Computed values

Formula; Symmetry; expt.; Theory; Result
C₁₅H₁₆FeO₂; P2₁; -; r2SCAN+rVV10; "average Bader charge of Fe 0.83 e; average Bader charge of H 0.07 e; average Bader charge of C 0.03 e; average Bader charge of O -1.19 e"
TaZrSi; I4/mmm; -; DFT-r2SCAN; "shortest Ta–Ta bond length 2.72 Å; minimum tantalum–silicon bond distance d_min 2.74 Å; minimum zirconium–silicon bond distance d_min 2.80 Å"
HoSm₂K₃O₆; C2/m; -; DFT-r2SCAN; "average Bader charge of K 0.81 e; average Bader charge of Sm 2.10 e; average Bader charge of Ho 2.12 e; average Bader charge of O -1.46 e"
C₁₃H₁₁CoNO₆; P1̄; -; r2SCAN+rVV10; "minimum hydrogen–oxygen bond distance d_min 0.97 Å; minimum hydrogen–carbon bond distance d_min 1.08 Å; minimum carbon–oxygen bond distance d_min 1.24 Å; minimum nitrogen–carbon bond distance d_min 1.34 Å; shortest C–C bond length 1.38 Å; minimum cobalt–oxygen bond distance d_min 2.00 Å"
Al₃Au₄Hf; R3̄m; -; DFT-r2SCAN; "spectral reflectance R(λ) at 450 nm 60 %; spectral reflectance R(λ) at 550 nm 63 %; spectral reflectance R(λ) at 633 nm 61 %; spectral reflectance R(λ) at 650 nm 61 %"
CrSe₂; P6₃/mmc; CrSe2 (1H (trigonal prismatic) monolayer, P63/mmc): band gap 0.75 eV (monolayer, film, nanostructure, scanning tunneling spectroscopy); DFT-HSE06; calculated VBM–CBM gap 0.37 eV
C₃₂H₃₄N₄O₆; P1̄; -; r2SCAN+rVV10; mean atomic volume 8.8 Å^3/atom
TaAg₂Br₈; P2/m; -; r2SCAN+rVV10; "σ_abs/V for a small spherical nanoparticle in water at λ = 400–700 nm 13 μm²/μm³; σ_abs/V for a small spherical nanoparticle in water at λ = 700–1350 nm 5.7 μm²/μm³"